Q: What does DFT (LDA) give for trigonal Sr2SeI2 (space group P-3m1)?
A: The onset energy of strong light absorption (abs. coeff. 10/μm) is 3.374 eV, the reflectivity at 589 nm is 16.01 %, the refractive index at 589 nm is 2.334, the extinction coefficient κ (λ = 589 nm) is 0.000, the refractive index at 193 nm is 2.063 and the extinction coefficient κ (λ = 193 nm) is 1.523.

Task: estimate the sX-LDA result for orthorhombic Ga4PAsSb2 (space group Amm2) (at 0.5 GPa).
Answer: theoretical energy band gap 0.4 eV

Q: What does SevenNet-0 (machine-learned potential) give for TiMo5NiPt (space group Pmm2) (remark: without LO-TO splitting)?
A: The maximum zone-center phonon frequency (no LO-TO splitting) is 301 cm^-1.

Q: What does AM05 give for orthorhombic MgCdZnHgSe4 (space group Pmm2)?
A: The theoretical minimum direct energy gap is 0.562 eV.

Task: estimate the OFR2 result for SnSiO4 (space group P4122).
Answer: formation enthalpy -1.9 eV atom⁻¹

Task: estimate the DFT-r2SCAN result for tetragonal V5Al4 (space group I4/mmm) (+1% biaxial strain in the (110) plane).
Answer: atomic volume 14 Å³ per atom

Task: estimate the r2SCAN+D3(BJ) result for tetragonal S (elemental sulfur) (space group I4/mmm) (at 1 GPa).
Answer: length of lattice vector a 3.022 Å, lattice parameter c 9.314 Å, ρ 2.503 g/cm^3, average nearest-neighbor distance 1.877 Å, shortest S–neighbor distance in the first coordination shell 1.877 Å and d_max from S to its first coordination shell 1.877 Å
In experiments on S (octahedral (orthorhombic), Fddd) at ambient pressure, the density is 2.07 g/cm³ (273 K).

Q: What does DFT-HSE06 give for MnRu3Co (space group I4mm) (on the lattice of MnFe3Co)?
A: The net spin moment is 1.2 Bohr magnetons per atom.

Task: estimate the DFT-r2SCAN result for tetragonal LaRuSn (space group P4/nmm).
Answer: electronic DOS in a window of about ±0.2 eV centered on the Fermi energy 0.948 states/eV per atom

Task: estimate the DFT-r2SCAN result for CaGe2O5 (space group P-1).
Answer: length of lattice vector a 5.431 Å, unit-cell edge length b 5.550 Å, lattice parameter c 6.891 Å, ρ 4.823 g/cm^3 and average nearest-neighbor distance 1.841 Å
In experiments on it, c = 6.862 Å (powder X-ray diffraction, on the paper's own axes). In experiments on CaGe2O5 (phase not stated), the density is 4.86 g/cm³.

Task: estimate the MVS result for inverse Heusler Mn2CoAl (space group F-43m).
Answer: maximum atom-resolved spin moment 3.522 Bohr magnetons

Q: What does AM05 give for cubic Fe (elemental iron) (space group Fm-3m) (spins parallel)?
A: The electronic DOS in a window of about ±0.4 eV centered on the Fermi energy is 1.612 states/eV per atom and the maximum atom-resolved spin moment is 0.040 Bohr magnetons.
Measurements on Fe (γ (fcc)) find an ordered moment of 0.7 μB (for Fe, precipitates in fcc copper, 1.5-4.6 K, neutron diffraction).